DFT results

HSE12s predicts that Zr2WTi2C5 (R-3m) (at 12 GPa) has an electronic density of states near the Fermi level (within about 0.4 eV) of 0.165 states/eV per atom.
HSE03 predicts that monoclinic Au₂CdSiSe₃Te (Cm) has a me* of 0.12 mₑ.
Experiment gives USi2 (I41/amd) a volume of 18.14 Å³/atom (diffraction). PBEsol gives USi2 (I41/amd) a cell volume per atom of 17.3 Å³ per atom.
r²SCAN gives trigonal SrTlO₆I (P312) (-1% uniaxial strain along [1-100]) a cell volume per atom of 15.3 Å³ per atom.
HSE06 predicts that TiBi (P213) (on the lattice of ZrBi) has a bulk modulus of 50 GPa.
r²SCAN predicts that monoclinic Mg₂Sc₂Pd₃Pt₉ (Cm) (Cm order with 33% unlike pairs) has a theoretical density of 14.88 g/cm³, a ⟨dNN⟩ of 2.770 angstrom, a length of lattice vector a of 16.75 angstrom, a unit cell dimension b of 5.593 angstrom, a lattice constant c of 5.595 angstrom and a β angle of the conventional unit cell of 109.5 degrees.
HSE06 predicts that orthorhombic Pb₂CdSnS₄ (Pmm2) (remark: doubtful: it includes the strain energy of another functional's geometry) has a formation energy of -0.49 eV/atom.
r²SCAN gives monoclinic SrTi₃O₇ (P2₁/m) (+2% uniaxial strain along [100]) a calculated Eg of 2.87 eV.
PBEsol gives MnNiZn6 (I4/mmm) (at 3 GPa) a spectral reflectance at 589 nm of 51.66 %, a n at 589 nm of 2.641, an imaginary part of the refractive index at 589 nm of 2.932, a n at 193 nm of 0.941 and an imaginary part of the refractive index at 193 nm of 2.191.
r²SCAN predicts that rhombohedral GdCuF₆ (R3̄m) (remark: without LO-TO splitting) has an ω_max(Γ) of 599 1/cm.
SevenNet-l3i5 (machine-learned potential) predicts that orthorhombic WCrPt₂ (Cmmm) (remark: not the ground state) has a cell volume per atom of 14.8 Å³ per atom.
PBEsol gives rhombohedral In₂Al₃BN₆ (R3) a formation energy of -0.85 eV/atom.
SevenNet-l3i5 (machine-learned potential) gives cubic FePd (iron palladium) (Pm3̄m) (remark: not the ground state; without LO-TO splitting) an ω_max(Γ) of 198 1/cm.
LDA gives CrAu4 (I4/m) (spins up-up-down) a magnetization M of 0.23 Bohr magnetons per atom.
BEEF-vdW gives orthorhombic Y₂Cu₂Al (Cmmm) a cell volume per atom of 20.6 Å³ per atom.
PBEsol predicts that BaSr3O3 (Imm2) (+0.5% biaxial strain in the (001) plane) (remark: doubtful: the gap is so narrow that the bands may be inverted) has a harmonic average of the effective mass of holes over crystal directions of 0.457 mₑ.